DFT results

Within rev-vdW-DF2, an atomically thin sheet of SeTeTi (P3m1) (2 layers) (remark: doubtful) is found to have a WF of 4.97 eV. An atomically thin sheet of HfSe<sub>4</sub>Ta (P2/m) (2 layers) was studied in DFT (PBEsol), where its WF equals 4.92 eV. A (010) slab of Co<sub>2</sub>Fe<sub>2</sub>Mn (Imm2) (6.9 Å film) was studied in r2SCAN meta-GGA (remark: doubtful), where its WF equals 4.60 eV. Within DFT (PBE), the (0001) surface of hcp Cu (P63/mmc) (10.3 Å film) is found to have a WF of 4.72 eV. When Cu (Fm-3m) is measured, the work function is 4.59 eV. A (11-20) thin film of LaSr (about 8 Å thick, with Ba for the outermost Sr) was studied in DFT (PBEsol), where its WF equals 2.45 eV. A (111) slab of Cd<sub>3</sub>Nb (Pm-3m) (7.3 Å film) was studied in BLYP, where its WF equals 3.43 eV. A (0001) slab of Mo<sub>2</sub>OP<sub>2</sub> (R-3m) (6.2 Å film) was studied in r2SCAN meta-GGA, where its WF equals 4.83 eV. Within DFT (PBE), a (111) thin film of Au (gold) (about 12 Å thick) is found to have a WF of 5.44 eV. Within r2SCAN meta-GGA, the (100) surface of CoPdGe (P4/nmm) (3.6 Å film) is found to have a WF of 4.72 eV. A (10-10) slab of Mg<sub>2</sub>Y Laves phase (10.4 Å film) was studied in DFT (PBEsol), where its WF equals 3.40 eV. A (11-20) film of CoFe (about 9 Å thick, with Mo for the outermost Fe) was studied in DFT (PBE) (remark: doubtful), where its WF equals 4.12 eV. Within PBEsol+D3, a (010) slab of B<sub>2</sub>C<sub>4</sub>Li (Amm2) (11.8 Å film) is found to have a WF of 5.76 eV. Within PBE+D4, a (001) thin film of AgMg<sub>2</sub> (about 10 Å thick, with Zn for the outermost Mg) is found to have a WF of 3.89 eV. Within DFT (PBE), a (010) thin film of MoTa (about 9 Å thick ({110} on the underlying cubic axes), with Nb for the outermost Ta) is found to have a WF of 4.52 eV. Within r2SCAN meta-GGA, a (010) slab of B<sub>4</sub>LuRu (Pbam) (11.4 Å film) is found to have a WF of 4.53 eV. Within r2SCAN meta-GGA, a (001) slab of B20 GaPt (5.0 Å film) is found to have a WF of 4.87 eV. Within DFT-LDA, a (100) slab of TiSi (titanium monosilicide) (Cmmm) (9.0 Å film) is found to have a WF of 4.11 eV. Within AM05, a (0001) slab of C40 chromium disilicide (P6<sub>2</sub>22) (6.3 Å film) (remark: doubtful) is found to have a WF of 4.21 eV. Measurements on CrSi2 (P6222) find a work function of 3.78 eV. Within rVV10, a (001) slab of rutile iridium dioxide (8.0 Å film) is found to have a WF of 5.23 eV. Within DFT (PBEsol), a (111) slab of Pd (palladium) (9.0 Å film) is found to have a WF of 5.39 eV. When it is measured, the work function is 5.55 eV ((111) face). Within r2SCAN meta-GGA, a (110) slab of CuIr (P4/mmm) (7.5 Å film) is found to have a WF of 5.18 eV. Within WC, a (010) slab of ordered NbAs<sub>0.5</sub>P<sub>0.5</sub> (Imm2) (6.8 Å film) is found to have a WF of 4.46 eV. Within DFT (PBEsol), an atomically thin sheet of VOCl (vanadium(III) oxide chloride) (Pmmn) (1 layer) is found to have a WF of 5.04 eV. Within DFT (PBE), a (110) slab of Hg<sub>2</sub>Mg (I4/mmm) (13.8 Å film) is found to have a WF of 3.96 eV. A (0001) slab of Cu<sub>3</sub>Sn (P6<sub>3</sub>/mmc) (6.5 Å film) was studied in PBEsol+D3, where its WF equals 4.63 eV. A (110) slab of Ta (tantalum metal) (Im-3m) (7.0 Å film) was studied in DFT (PBE), where its WF equals 4.77 eV. When the (110) surface of Ta (Im-3m) is measured, the work function is 4.74 eV (single crystal, (110) face, recommended from several methods). Within DFT (PBE), the (100) surface of Fe6AlAsN2 (I-42m) (10.4 Å film) is found to have a WF of 4.14 eV. A (001) slab of monoclinic cobalt diarsenide (10.6 Å film) was studied in DFT (PBEsol), where its WF equals 4.85 eV. Within r²SCAN+rVV10, an atomically thin sheet of MoNbSe<sub>4</sub> (Cm) (2 layers) is found to have a WF of 5.73 eV. Within PBE+SOC, a substitutional phosphorus impurity at the selenium site in a sheet of ZrSe<sub>2</sub> (zirconium diselenide) (12.5% P) is found to have a WF of 5.87 eV. A (001) slab of ReW<sub>2</sub> (Fmmm) (13.2 Å film) was studied in DFT-LDA, where its WF equals 5.22 eV. Within DFT (PBEsol), the (010) surface of ZrTiN2 (Pmmn) (6.6 Å film) is found to have a WF of 2.58 eV.